Calculated properties

Within PET-MAD-S 1.6 (machine-learned potential), C1 Mo1 N1 Zr1 (P3m1) is found to have a volume per atom of 11.7 A^3/atom.

Within PBE+U, RbV4O10 (C2/m) is found to have a volume per atom of 14.5 A^3/atom.

C15 ZrMo2 (+0.8% biaxial strain in the (001) plane) was studied in r²SCAN, where its volume per atom equals 18.4 A^3/atom. As measured, unstrained ZrMo2 (Fd-3m) has a volume of 17.92 Å³/atom (diffraction).

Within PBE, InGaAsSb (R3m) is found to have a volume per atom of 29.8 A^3/atom.

zinc-blende AlAs (F-43m) was studied in PET-MAD-S 1.6+D3(BJ) (machine-learned potential), where its volume per atom equals 22.6 A^3/atom. Experimentally, it has a volume of 22.67 Å³/atom (diffraction).

Cu2 In1 O4 Sc1 (C2/m) was studied in SevenNet-l3i5 (machine-learned potential), where its volume per atom equals 13.6 A^3/atom.

Within PBE, ordered Ga0.5Al0.5N (P3m1) (-0.8% biaxial strain in the (11-20) plane) is found to have a volume per atom of 11.1 A^3/atom.

Within LDA, Cd1 O1 (P42/mnm) is found to have a volume per atom of 16.4 A^3/atom. Experiment gives Cd1 O1 (Fm-3m) a volume of 12.94 Å³/atom (diffraction).

Within CHGNet 0.3.0 (machine-learned potential), Ge3Si (P3m1) is found to have a volume per atom of 22.9 A^3/atom.

NbO2 (P63/mmc) was studied in LDA, where its volume per atom equals 11.9 A^3/atom. As measured, NbO2 (I41/a) has a volume of 11.69 Å³/atom (diffraction).

4H-SiC (at 6 GPa) was studied in PBE+D4, where its volume per atom equals 10.0 A^3/atom. In the lab, SiC (R3m) at ambient pressure shows a volume of 10.35 Å³/atom (diffraction).

Within revPBE, Al1 Fe2 Mo1 (Fm-3m) (remark: not the ground state) is found to have a volume per atom of 12.7 A^3/atom.

Within LDA, C1 Si7 (P-43m) is found to have a volume per atom of 16.7 A^3/atom.

Within LDA, La1 Pd2 Si2 (I4/mmm) is found to have a volume per atom of 17.5 A^3/atom.

Within r²SCAN, Al1 Ga1 Se4 Zn1 (I-4) (at 0.5 GPa) is found to have a volume per atom of 23.9 A^3/atom.

Within PBEsol, Nb1 O6 Pb1 Ru2 (P4/mmm) is found to have a volume per atom of 11.5 A^3/atom.